{"compound": "MgCd2Te3", "space_group": "No. 9", "method": "Boltzmann equation in r2SCAN+rVV10", "r2SCAN Boltzmann-transport lattice thermal conductivity anisotropy (highest/lowest direction) at 300 K": 1.13, "lowest principal lattice thermal conductivity at 300 K from the phonon Boltzmann equation with r2SCAN force constants [W/m·K]": 3.25, "mean fractional phonon linewidth at T = 300 K from r²SCAN Boltzmann transport calculations [%]": 1.77, "κl,avg (300 K, phonon BTE, r2SCAN) [W/m·K]": 3.43, "average κ_lat (r2SCAN+vdW, 300 K, grain size 20 nm) [W/m·K]": 0.885}
{"compound": "ScMo2O6", "space_group": "No. 14", "method": "Boltzmann equation in r2SCAN", "remark": "without scattering by electrons", "r2SCAN Boltzmann-transport lattice thermal conductivity anisotropy (highest/lowest direction) at 300 K": 1.22, "lattice thermal conductivity along the least conductive direction at 300 K (r2SCAN) [W/m·K]": 10.55, "κl,avg (300 K, phonon BTE, r2SCAN) [W/m·K]": 11.52}
{"compound": "PrInTe2", "space_group": "No. 166", "method": "Boltzmann equation in r2SCAN+rVV10", "remark": "without scattering by electrons", "r2SCAN Boltzmann-transport lattice thermal conductivity anisotropy (highest/lowest direction) at 300 K": 1.24, "lowest principal lattice thermal conductivity at 300 K from the phonon Boltzmann equation with r2SCAN force constants [W/m·K]": 1.12, "average lattice thermal conductivity at 300 K (r2SCAN+rVV10) [W/m·K]": 1.3}
{"compound": "olivine iron silicon sulfide", "method": "Boltzmann equation in r2SCAN", "remark": "without scattering by spins", "r2SCAN Boltzmann-transport lattice thermal conductivity anisotropy (highest/lowest direction) at 300 K": 1.86, "lowest principal lattice thermal conductivity at 300 K from the phonon Boltzmann equation with r2SCAN force constants [W/m·K]": 2.00, "κl,avg (300 K, phonon BTE, r2SCAN) [W/m·K]": 2.87, "r²SCAN κl,avg at T = 300 K and grain size d = 50 nm [W/m·K]": 1.7}
{"compound": "Ga2PbTe", "space_group": "I-42d", "method": "Boltzmann equation in r2SCAN+rVV10", "remark": "without scattering by electrons; metallic, and in good metals electrons carry most of the heat; the lattice part leaves out scattering by electrons, so may be too high", "r2SCAN Boltzmann-transport lattice thermal conductivity anisotropy (highest/lowest direction) at 300 K": 1.21, "lowest principal lattice thermal conductivity at 300 K from the phonon Boltzmann equation with r2SCAN force constants [W/m·K]": 3.95, "average lattice thermal conductivity at 300 K (r2SCAN+rVV10) [W/m·K]": 4.51}
{"compound": "Cu2InAlSe4", "space_group": "No. 82", "method": "Boltzmann equation in r2SCAN", "r2SCAN Boltzmann-transport lattice thermal conductivity anisotropy (highest/lowest direction) at 300 K": 1.04, "lowest principal lattice thermal conductivity at 300 K from the phonon Boltzmann equation with r2SCAN force constants [W/m·K]": 5.07, "mean relative phonon linewidth at 300 K (r2SCAN) [%]": 2.4, "κl,avg (300 K, phonon BTE, r2SCAN) [W/m·K]": 5.14}
{"compound": "CuZn2GaTe4", "space_group": "No. 121", "method": "Boltzmann equation in r2SCAN+rVV10", "r2SCAN Boltzmann-transport lattice thermal conductivity anisotropy (highest/lowest direction) at 300 K": 1.01, "lowest principal lattice thermal conductivity at 300 K from the phonon Boltzmann equation with r2SCAN force constants [W/m·K]": 12.98, "mean phonon Γ/ω (r2SCAN+vdW, 300 K) [%]": 1.0, "κl,avg (300 K, phonon BTE, r2SCAN) [W/m·K]": 13.06}
{"compound": "ordered ZnSe0.2S0.8", "space_group": "No. 119", "method": "Boltzmann equation in r2SCAN", "r2SCAN Boltzmann-transport lattice thermal conductivity anisotropy (highest/lowest direction) at 300 K": 1.33, "lowest principal lattice thermal conductivity at 300 K from the phonon Boltzmann equation with r2SCAN force constants [W/m·K]": 14.83, "mean relative phonon linewidth at 300 K (r2SCAN) [%]": 1.7, "κl,avg (300 K, phonon BTE, r2SCAN) [W/m·K]": 18.07}
{"compound": "Hf3PtN", "space_group": "No. 63", "method": "Boltzmann equation in r2SCAN", "remark": "without scattering by electrons; metallic, and in good metals electrons carry most of the heat; the lattice part leaves out scattering by electrons, so may be too high", "r2SCAN Boltzmann-transport lattice thermal conductivity anisotropy (highest/lowest direction) at 300 K": 1.68, "lowest principal lattice thermal conductivity at 300 K from the phonon Boltzmann equation with r2SCAN force constants [W/m·K]": 4.16, "κl,avg (300 K, phonon BTE, r2SCAN) [W/m·K]": 5.87, "r²SCAN κl,avg at T = 300 K and grain size d = 20 nm [W/m·K]": 2.56}
{"compound": "Mg2ZnTe3", "space_group": "No. 9", "method": "Boltzmann equation in r2SCAN", "r2SCAN Boltzmann-transport lattice thermal conductivity anisotropy (highest/lowest direction) at 300 K": 1.12, "lowest principal lattice thermal conductivity at 300 K from the phonon Boltzmann equation with r2SCAN force constants [W/m·K]": 10.25, "mean fractional phonon linewidth at T = 300 K from r²SCAN Boltzmann transport calculations [%]": 0.90, "Tr(κL)/3 (r2SCAN, T = 300 K) [W/m·K]": 10.7}
{"compound": "Mg2HgTe3", "space_group": "No. 9", "method": "Boltzmann equation in r2SCAN+rVV10", "r2SCAN Boltzmann-transport lattice thermal conductivity anisotropy (highest/lowest direction) at 300 K": 1.21, "lowest principal lattice thermal conductivity at 300 K from the phonon Boltzmann equation with r2SCAN force constants [W/m·K]": 1.05, "mean fractional phonon linewidth at T = 300 K from r²SCAN Boltzmann transport calculations [%]": 2.90, "average lattice thermal conductivity at 300 K (r2SCAN+rVV10) [W/m·K]": 1.19}
{"compound": "Mo2O3 (molybdenum sesquioxide)", "space_group": "No. 167", "method": "Boltzmann equation in r2SCAN", "remark": "without scattering by electrons", "r2SCAN Boltzmann-transport lattice thermal conductivity anisotropy (highest/lowest direction) at 300 K": 1.41, "lowest principal lattice thermal conductivity at 300 K from the phonon Boltzmann equation with r2SCAN force constants [W/m·K]": 34.45, "κl,avg (300 K, phonon BTE, r2SCAN) [W/m·K]": 39.11, "r²SCAN κl,avg at T = 300 K and grain size d = 20 nm [W/m·K]": 10.28}
{"compound": "Cd4BeSe5", "space_group": "No. 82", "method": "Boltzmann equation in r2SCAN+rVV10", "r2SCAN Boltzmann-transport lattice thermal conductivity anisotropy (highest/lowest direction) at 300 K": 1.24, "lowest principal lattice thermal conductivity at 300 K from the phonon Boltzmann equation with r2SCAN force constants [W/m·K]": 3.33, "mean phonon Γ/ω (r2SCAN+vdW, 300 K) [%]": 1.4, "κl,avg (300 K, phonon BTE, r2SCAN) [W/m·K]": 3.87}
{"compound": "SnSe2 (tin(IV) selenide)", "space_group": "No. 227", "method": "Boltzmann equation in r2SCAN", "r2SCAN Boltzmann-transport lattice thermal conductivity anisotropy (highest/lowest direction) at 300 K": 1.00, "lowest principal lattice thermal conductivity at 300 K from the phonon Boltzmann equation with r2SCAN force constants [W/m·K]": 3.68, "mean relative phonon linewidth at 300 K (r2SCAN) [%]": 1.7, "κl,avg (300 K, phonon BTE, r2SCAN) [W/m·K]": 3.68, "measured": "SnSe2 (P-3m1): thermal conductivity = 0.9 W/(m K) (single crystal, along c, 300 K, laser flash)"}
{"compound": "BaSrGdBiO6", "space_group": "No. 2", "method": "Boltzmann equation in r2SCAN", "remark": "without scattering by spins", "r2SCAN Boltzmann-transport lattice thermal conductivity anisotropy (highest/lowest direction) at 300 K": 1.16, "lattice thermal conductivity along the least conductive direction at 300 K (r2SCAN) [W/m·K]": 1.85, "κl,avg (300 K, phonon BTE, r2SCAN) [W/m·K]": 1.99}
{"compound": "Cd2ZnS3", "space_group": "No. 44", "method": "Boltzmann equation in r2SCAN+rVV10", "r2SCAN Boltzmann-transport lattice thermal conductivity anisotropy (highest/lowest direction) at 300 K": 1.21, "lowest principal lattice thermal conductivity at 300 K from the phonon Boltzmann equation with r2SCAN force constants [W/m·K]": 8.49, "mean phonon Γ/ω (r2SCAN+vdW, 300 K) [%]": 0.9, "κl,avg (300 K, phonon BTE, r2SCAN) [W/m·K]": 9.28}
{"compound": "alpha-stannous oxide", "method": "Boltzmann equation in r2SCAN+rVV10", "remark": "without scattering by electrons", "r2SCAN Boltzmann-transport lattice thermal conductivity anisotropy (highest/lowest direction) at 300 K": 3.30, "lowest principal lattice thermal conductivity at 300 K from the phonon Boltzmann equation with r2SCAN force constants [W/m·K]": 3.63, "average lattice thermal conductivity at 300 K (r2SCAN+rVV10) [W/m·K]": 9.2}
{"compound": "Mn4H7", "space_group": "No. 215", "method": "Boltzmann equation in r2SCAN+rVV10", "remark": "without scattering by electrons or spins; metallic, and in good metals electrons carry most of the heat; the lattice part leaves out scattering by electrons, so may be too high", "r2SCAN Boltzmann-transport lattice thermal conductivity anisotropy (highest/lowest direction) at 300 K": 1.00, "lowest principal lattice thermal conductivity at 300 K from the phonon Boltzmann equation with r2SCAN force constants [W/m·K]": 35.18, "κl,avg (300 K, phonon BTE, r2SCAN) [W/m·K]": 35.18, "average κ_lat (r2SCAN+vdW, 300 K, grain size 20 nm) [W/m·K]": 9.64}